Simulation summary

orthorhombic TiTa2NiSi4 [Pmm2] was studied in DFT-LDA, where its DOS within ~0.2 eV of EF equals 0.661 states/eV per atom.
tetragonal CeNi2P2 [I4/mmm] was studied in PET-OMat-S (machine-learned potential), where its mean atomic volume equals 14.6 Å^3/atom.
Within r2SCAN meta-GGA, orthorhombic CaLa2O4 [Cmcm] is found to have a computed minimum direct energy gap of 3.143 eV.
monoclinic TaNbI6Br2 [C2] (-0.75% uniaxial strain along [010]) was studied in r2SCAN+D3(BJ), where its mean atomic volume equals 34.5 Å^3/atom.
Within r2SCAN meta-GGA, monoclinic Sn5Pb4Si [Cm] is found to have an avg. NN distance at the Pb site (4 neighbors) of 2.897 angstrom.
Within r2SCAN meta-GGA, Hf2CoIn [P4/mmm] (spins alternating (100) planes) is found to have a DOS within ~0.4 eV of EF of 0.750 states/eV per atom and a maximum local spin moment of 1.312 Bohr magnetons.
NiPt5Cu4 [P4/mmm] was studied in DFT (PBEsol), where its heat of formation equals -0.11 eV per atom.
tetragonal Al4SnGeTe2 [I-4] (-1.2% uniaxial strain along [110]) was studied in DFT (PBEsol), where its average electron effective mass equals 0.16 m_0.
Within SevenNet-0 (machine-learned potential), KO3I [P21/m] (remark: doubtful: it relaxed to a cell whose proportions differ from the given one's by over 8%) is found to have a mean atomic volume of 21.2 Å^3/atom. Experimentally, KO3I (P1) has a volume of 17.78 Å³/atom (diffraction).
Within DFT (PBEsol), a two-dimensional crystal of SnMoS4 (+0.8% biaxial strain in its plane) is found to have a total energy per atom referenced to zero strain of 0.880 meV/atom and a mean normal membrane stress (tension positive) of 0.609 N/m.
Within PET-OMAD-S (machine-learned potential), orthorhombic Al4Si2SeS [Aem2] is found to have a bulk modulus of 62 GPa.
tetragonal Li4Au3Sb [I4/mmm] was studied in PET-MAD-S 1.6 (machine-learned potential), where its heat of formation equals -0.54 eV per atom.
Within HSE06 hybrid DFT, MnFe5Al4 [P4/mmm] is found to have a computed Eg of 0.00 eV.
Within HSE06 hybrid DFT, trigonal Zn4SnSiO8 [P3m1] is found to have a heat of formation of -1.70 eV per atom.
CeSeF [P4/nmm] was studied in DFT (PBEsol), where its R at 589 nm equals 27.34 %, its real part of the complex refractive index at 589 nm equals 3.052, its extinction coefficient k at 589 nm equals 0.618, its real part of the complex refractive index at 193 nm equals 2.107 and its extinction coefficient k at 193 nm equals 2.274.
Within mBEEF, monoclinic Ca3Ag4In2 [C2/m] is found to have a DOS within ~0.2 eV of EF of 0.514 states/eV per atom.
YHf2Al4 [I4/mmm] (+1.6% biaxial strain in the (001) plane, other dimensions held) was studied in vdW-DF-C09, where its DOS within ~0.2 eV of EF equals 0.821 states/eV per atom.
rhombohedral As2S2Se [R3m] (-0.5% biaxial strain in the (0001) plane) was studied in rev-vdW-DF2, where its average electron effective mass equals 0.19 m_0.
monoclinic Sn2SeSO10 [C2] (at 3 GPa) was studied in r2SCAN meta-GGA, where its mean atomic volume equals 13.2 Å^3/atom.
Ta2NbSiC4 [P3m1] was studied in HSE06 hybrid DFT (remark: doubtful: it includes the strain energy of another functional's geometry), where its heat of formation equals 0.00 eV per atom.
Within TASK, In4B3P3As4 [R3m] (at 4.5 GPa) is found to have a computed Eg of 0.00 eV.
Within r2SCAN meta-GGA, rhombohedral HfTi2Cr2N5 [R3m] (R3m order with 20% unlike pairs) is found to have a mean atomic volume of 9.7 Å^3/atom.
monoclinic Sr2Mg2ZnCu3Si4 [Cm] was studied in DFT (PBEsol), where its heat of formation equals -0.30 eV per atom.
tetragonal HfNiGe [P4/nmm] was studied in r2SCAN+rVV10 (remark: doubtful: it includes the strain energy of another functional's geometry), where its heat of formation equals -0.74 eV per atom.